First-principles data

Within r²SCAN, of the electrons alone, orthorhombic iron tetraphosphide [No. 20] is found to have an index of refraction of 4.157 and a refractive index anisotropy (Δn) of 0.207.

AgTl2Bi2 [Amm2] was studied in DFT (r2SCAN), where its average volume per atom equals 29 Å³ per atom.

Rb2KYF6 [R-3] was studied in TASK, where its calculated difference between the minimum direct gap and the fundamental gap with the TASK functional equals 0.06 eV.

monoclinic Si<sub>2</sub>P<sub>6</sub>O<sub>3</sub>F<sub>2</sub> [No. 3] was studied in an independent-particle absorption spectrum (r²SCAN+rVV10, shifted to HSE06's gap), where its Δn(589 nm) equals 0.634, its real refractive index (589 nm) equals 2.20 and its calculated absorption onset relative to the band gap equals 0.00 eV.

Within DFT (PBEsol), monoclinic Sb<sub>2</sub>SeS<sub>2</sub> [No. 11] is found to have a calculated bandgap of 0.3 eV. In experiments on Sb2SeS2 (alloy, Pnma), the band gap is 1.42 eV (film, optical transmission).

Within r²SCAN+rVV10, Al2TeS4 [C2/m] is found to have an average volume per atom of 23 Å³ per atom.

Within DFT (r2SCAN), trigonal CsInMo<sub>2</sub>O<sub>8</sub> [No. 147] is found to have a crystallographic density D<sub>x</sub> of 4.00 g/cc, an energy above the lowest-energy combination of other phases of -32 meV/atom and an atomization energy per atom of 5.24 eV/atom.

monoclinic Ac<sub>2</sub>O<sub>2</sub>(C<sub>4</sub>O<sub>4</sub>) [No. 12] was studied in r²SCAN+rVV10, where its formation energy from the elements equals -2.0 eV/atom.

Within DFT (r2SCAN), rhombohedral cadmium metagermanate [No. 167] is found to have an average volume per atom of 10 Å³ per atom. Experimentally, CdGeO3 (C2/c) has a volume of 12.98 Å³/atom (diffraction).

Within r²SCAN+rVV10, monoclinic Si<sub>3</sub>H<sub>2</sub>Se [No. 12] is found to have an average volume per atom of 20 Å³ per atom.

ZrO2 [Pca21] (temperature: 300) was studied in DFT (r2SCAN), where its largest principal value of the r2SCAN BTE lattice thermal conductivity tensor at 300 K equals 10.41 W/m·K, its lattice thermal conductivity along the least conductive direction at 300 K (BTE, r2SCAN) equals 7.96 W/m·K, its ratio of maximum to minimum directional lattice thermal conductivity at 300 K from the Boltzmann transport equation with the r2SCAN functional equals 1.31, its κ<sub>L</sub> (avg., isotopically pure, 300 K, r2SCAN-BTE) equals 9.13 W/m·K, its average phonon linewidth-to-frequency ratio at 300 K from the Boltzmann transport equation with r2SCAN equals 1.8 % and its fraction of the phonon thermal conductivity carried by interband tunneling at 300 K (r2SCAN BTE) equals 5 %.

Within r²SCAN+rVV10, rock salt caesium bromide [No. 225] is found to have a magnetization M of 0.0 μB per atom.

Within r²SCAN, of the electrons alone, 3R-Lu<sub>2</sub>CCl<sub>2</sub> is found to have a refractive index anisotropy (Δn) of 0.787 and an index of refraction of 2.523.

tetragonal Rb<sub>2</sub>SrH<sub>2</sub>F<sub>2</sub> [No. 139] was studied in r²SCAN+rVV10, where its magnetization M equals 0.0 μB per atom.

Within DFT (r2SCAN), Ca6Ni2Si [P-3m1] is found to have a width of the transparency window above the lowest plasmon of 0.00 eV, a width of the spectral range with hyperbolic behavior of 0.00 eV, a C* of 17, a CIELAB L* of 84, a CIELAB red–green component of 1 and a CIE b* of 17.

hexagonal trilithium antimonide [No. 194] was studied in DFT (r2SCAN), where its κ<sub>L</sub> (avg., isotopically pure, 300 K, r2SCAN-BTE) equals 2.88 W/m·K and its 4-phonon to total scattering rate ratio for heat-carrying modes (phonon BTE, r2SCAN, 300 K) equals 13 %.